Calculated properties

compound  space group  case  theory  remark  result  expt.
cubic BaTiO3  Pm-3m  -  r2SCAN meta-GGA  -  volume per atom 12.7 Å^3/atom  volume = 12.89 Å³/atom (diffraction)
GaAlO3  Cm  Ti substituting for Ga (4-fold site), 1 in 6  DFT (PBEsol)  doubtful  maximum local spin moment 0.552 Bohr magnetons  -
GeCSi6  R3, No. 146  Ga_Ge, substitution level 1/4  GFN1-xTB (tight binding)  -  DOS within ~0.4 eV of EF 0.303 states/eV per atom  -
ordered Mg0.2Hg0.2Zn0.6S  R3m, No. 160  -  DFT (PBEsol)  -  hole effective mass (harmonic mean over directions) 0.452 m₀  -
Hf2TiSe6  C2/m, No. 12  Vac_Se[0] (next to 1 Hf and 2 Ti), 27-atom cell, μi = μi(pure element)  r2SCAN+D3(BJ)  -  formation energy 2.80 eV  -
iron trigallide (FeGa3)  P42/mnm, No. 136  (100) face, 9.3 Å thick  PET-OMat-S+D3(BJ) (machine-learned potential)  -  surface energy γ 1.95 J/m²  -
ordered In0.5Ga0.5As0.5Sb0.5  R3m, No. 160  (11-20) face, 4.4 Å thick  PBEsol+D3  -  E_vac − E_VBM 4.98 eV  -
ordered Sc0.75Al0.25N  R-3m, No. 166  (11-20) face, 4.7 Å thick  SCAN  doubtful: it includes the strain energy of another functional's geometry  surface energy γ 3.20 J/m²  -
orthorhombic MnP  Pnma  (001) surface, 8.8 Å film  DFT (PBE)  -  vacuum work function 4.93 eV  -
BaSiN2  Cmce  (001) surface, 11.5 Å film  HSE06@PBE  -  E_vac − E_VBM 3.97 eV  -
Ta2NbVO10  Pm  -  PBE0  -  theoretical widest DOS gap near the Fermi level EF 3.726 eV; theoretical E_gap (HOMO-LUMO) 3.726 eV  -
ordered Ga0.5Al0.5P0.5Sb0.5  R3m, No. 160  Al_P[0], 28-atom cell, μi = μi(pure element)  MS2  doubtful: it includes the strain energy of another functional's geometry  formation energy 2.26 eV  -
alpha-tantalum hemicarbide  P-3m1, No. 164  -  DFT (PBE)  -  DOS within ~0.2 eV of EF 0.234 states/eV per atom  -
PbCdSeTe  R3m, No. 160  Cl_Te, 25% Cl-doped  r2SCAN meta-GGA  -  unit cell dimension a 4.288 Å; lattice constant c 21.34 Å; average nearest-neighbor distance at the 6-coordinate dopant site 3.107 Å; relative change in mean atomic volume -1.261 %  -
ScInY2O6  R3, No. 146  -  DFT (PBEsol)  -  theoretical widest DOS gap near the Fermi level EF 3.808 eV; theoretical E_gap (HOMO-LUMO) 3.808 eV  -
GeSi2  P3m1  (11-20) surface, 7.8 Å film, hydrogen-capped  DFT (PBE)  doubtful: it includes the strain energy of another functional's geometry  surface energy referenced to the bulk and molecular H2 0.180 J/m²  -